First-principles data

We ran PBE on Ba₃HfTi₂O₉ [P4/mmm, #123] (+2% [001] uniaxial strain) and found that its calculated min. direct gap is 1.905 eV.
We ran rev-vdW-DF2 on ScGe₂SbTe₅ [P3m1, #156] and found that its average volume per atom is 29.2 Å^3/atom.
When TaWMoP₃ [Amm2, #38] is calculated with PET-OMat-S (machine-learned potential) (remark: without LO-TO splitting), the top zone-centre optical mode is 424 cm-1.
When yttrium niobate [P-42₁m, #113] is calculated with PBEsol, the average volume per atom is 13.0 Å^3/atom. Experiment gives YNbO4 (C2/c) a volume of 12.36 Å³/atom (diffraction).
We ran LDA on BiGa2N3 [P3m1] and found that its lowest optical phonon frequency at Γ (imaginary shown as negative) is -47.53 cm-1.
We ran SevenNet-l3i5 (machine-learned potential) on ScLuAl₂O₆ [P2₁/c, #14] and found that its bulk modulus is 145 GPa.
We ran LDA on platinum disulfide [P-3m1, #164] ((0001)-plane biaxial strain: -1.6%) and found that its strain energy per atom is 7.245 meV per atom and its average in-plane normal stress (+ tensile, − compressive) is -4.364 GPa.
We ran PBEsol on D03 Fe₃Ni (pressure: 12 GPa) and found that its lattice constant a is 5.524 Å, its mass density is 8.916 g cm⁻³, its mean nearest-neighbour (NN) spacing is 2.392 Å, its shortest bond length from Ni to its first coordination sphere is 2.392 Å, its longest Ni bond length in the first coordination shell is 2.392 Å and its relative volume change is -5.077 %.